Calculated properties

PBE+D3(BJ) gives trigonal ordered AlTe0.25Se0.25S0.5 [P3m1] a volume of 24.2 Å³/atom.
GGA-PBE gives tetragonal Dy2Co2Pb [P4/mbm] a volume of 20.5 Å³/atom.
EAM (force field) gives rhombohedral Au5Ag2 [R-3m] (-0.75% equibiaxial strain in (0001)) a volume of 16.8 Å³/atom.
When MnBi2Te4 (R-3m) is measured, the volume is 31.69 Å³/atom (diffraction). DFT-LDA predicts that rhombohedral MnBi2Te4 [R-3m] has a volume of 30.1 Å³/atom.